Simulation summary

With GGA-PBEsol, we obtain for a (100)-oriented surface of Co$_3$Pd (Imm2, No. 44) (3.9 Å film) a mean nearest-neighbor separation of 2.349 Å, a distance between the top and bottom atomic planes of the slab of 2.841 Å and a shortest nearest-neighbor distance of 2.222 Å.

Calculations on a (10$\bar{1}$0)-oriented surface of delta-AuSn (P6$_3$/mmc, No. 194) (7.5 Å film) with GGA-PBEsol yield a specific surface energy of 0.7 J m-2.

With GGA-PBEsol, we obtain for a v$_{Al}^{0}$ center (site 4 of 4) in InAl$_2$N$_3$ (P3m1, No. 156) (36-atom cell, from the pure elements) an E$_{form}$ of 8.7 eV.

With HSE06@PBE, we obtain for 1T-hafnium diselenide (P$\bar{3}$m1, No. 164) a calculated smallest valence-to-conduction band gap at the same k-point of 2.262 eV. Experiment gives HfSe2 (P-3m1) a smallest direct gap of 2.02 eV (1T, reflectivity).

With PBE+D4+SOC, we obtain for a two-dimensional crystal of beta-indium monoselenide (1 layer) an electron affinity χ of 4.3 eV. In experiments on InSe (layered, R3m), the electron affinity is 4.45 eV (few layers).

With GGA-PBEsol, we obtain for MgSn2Br6 (P-31m) an atomic volume of 31 A^3/atom.

With rSCAN, we obtain for a film, in (100) orientation, of zirconium titanate (ZrTiO$_4$) (about 8 Å thick) a calculated smallest valence-to-conduction band gap at the same k-point of 3.549 eV.

Calculations on a (010)-oriented surface of SnGe$_2$N$_4$ (P2$_1$/m, No. 11) (4.8 Å film) with GGA-PBEsol yield an electron affinity χ of 5.9 eV.

With PET-MAD-S 1.6 (machine-learned potential), we obtain for InAl$_3$AsPSb$_2$ (Pmm2, No. 25) an E$_f$ of -0.4 eV atom⁻¹.

Calculations on a (0001)-oriented surface of α-titanium(III) oxide (4.7 Å film) with r²SCAN yield a vacuum work function of 3.2 eV. Experiment gives Ti2O3 (R-3c) a work function of 3.9 eV (single crystal, (10-12) face, UHV cleaved).

Calculations on a (110)-oriented surface of rock salt strontium sulfide (Fm$\bar{3}$m, No. 225) (12.8 Å film) with HSE yield a calculated band-gap energy of 3.0 eV. In the lab, bulk SrS (Fm-3m) shows a band gap of 4.1 eV.

Calculations on N substituting for S (next to 3 Ti) in TiSnS4 (P-3m1) (under -0.8% of biaxial strain in the (0001) plane, 1 in 16) with PET-OMat-S+D3(BJ) (machine-learned potential) yield an energy of substitution of 1.5 eV.

Calculations on a film, in (100) orientation, of Pt$_2$GeSi (about 8 Å thick ({110} on the underlying tetragonal axes)) with r²SCAN yield a calculated band-gap energy of 0.0 eV.

With GGA-PBE, we obtain for a two-dimensional crystal of HfSnN$_2$Cl$_2$ a calculated band-gap energy of 1.6 eV.

With GGA-PBEsol, we obtain for Mg$_2$PtSi (P6$_3$/mmc, No. 194) a N(E) within ~0.2 eV of E$_F$ of 0.239 states/eV per atom.

With LDA, we obtain for ScInO3 (R3c) a lowest optical phonon frequency at Γ (imaginary shown as negative) of 146.4 cm⁻¹, an ε$_∞$ (isotropic average) of 4.755, a n$_{avg}$ (long-wavelength limit, mean over directions) of 2.181 and an extraordinary minus ordinary refractive index of -0.070.

Calculations on a two-dimensional crystal of ZrSnSSe$_3$ with SevenNet-l3i5 (machine-learned potential) yield an E$_f$ of -0.9 eV atom⁻¹.

With HSE06@PBE, we obtain for a (100)-oriented surface of LiSiNO (Pca2$_1$, No. 29) (5.2 Å film) a calculated smallest valence-to-conduction band gap at the same k-point of 4.745 eV.

With GGA-PBE, we obtain for ferroelectric LiNbO3 (R3c) (remark: doubtful: it includes the strain energy of another functional's geometry) an E$_f$ of -2.5 eV atom⁻¹. In experiments on it, the formation enthalpy is -1338 kJ/mol, or -2.774 eV/atom.

With PET-OMat-S+D3(BJ) (machine-learned potential), we obtain for a v$_{Sb}^{0}$ center (site 4 of 6) in GaAl$_5$Sb$_6$ (P3m1, No. 156) (48-atom cell, from the pure elements) an E$_{form}$ of 2.8 eV.

Calculations on a two-dimensional crystal of chromium sulfide bromide (CrSBr) (Pmmn, No. 59) (2 layers) with HSE yield an electron affinity χ of 5.1 eV.

With PET-MAD-S 1.6 (machine-learned potential), we obtain for NaBiSSe (R3m) a compression modulus of 39 GPa.

Calculations on Fe2AlB2 (Cmmm) with GGA-PBEsol yield a N(E) within ~0.4 eV of E$_F$ of 0.496 states/eV per atom, a near-E$_F$ spin polarization of -4.94 % and a largest on-site spin moment of 1.208 Bohr magnetons. Experimentally, Fe2AlB2 (Cmmm) has an ordered moment of 1.3 μB (for Fe, at 8 K, by neutron diffraction, on a powder).

Calculations on a Si$_{Sb}$ center in Al$_4$PAs$_2$Sb (R3m, No. 160) (1 in 4) with GGA-PBE (remark: doubtful: it includes the strain energy of another functional's geometry) yield an energy of substitution of 0.5 eV.

Calculations on a neutral Al interstitial in Al10Sb5PAs4 (P1) (40-atom cell) with GGA-PBEsol yield a max. displacement of host atoms of 0.189 Å.

Calculations on a (0001)-oriented surface of β-germanium nitride (7.7 Å film) with HSE06@PBE yield a valence band maximum below the vacuum level of 6.8 eV.

Calculations on CdHgI4 (P-4m2) with PBE+D3(BJ) yield a compression modulus of 14 GPa.

With GGA-PBE, we obtain for AlNO$_4$ (I$\bar{4}$, No. 82) an atomic volume of 11 A^3/atom.

With PBE0@PBE, we obtain for a (11$\bar{2}$0)-oriented surface of CdZnS$_2$ (P3m1, No. 156) (5.9 Å film) an electron affinity χ of 3.2 eV.

Calculations on TiVMo$_6$N$_8$ (P$\bar{3}$m1, No. 164) with r²SCAN yield a N(E) within ~0.4 eV of E$_F$ of 0.456 states/eV per atom.

Calculations on fluorite-type strontium chloride (Fm$\bar{3}$m, No. 225) with GGA-PBEsol yield a calculated largest energy gap near the Fermi level of 5.253 eV and a calculated E$_{gap}$ (HOMO-LUMO) of 5.253 eV. When SrCl2 (Fm-3m) is measured, the band gap is 7.5 eV.

With AM05, we obtain for a (0001)-oriented surface of D019 WCo$_3$ (P6$_3$/mmc, No. 194) (6.1 Å film) (remark: doubtful: it includes the strain energy of another functional's geometry) a specific surface energy of 3.4 J m-2.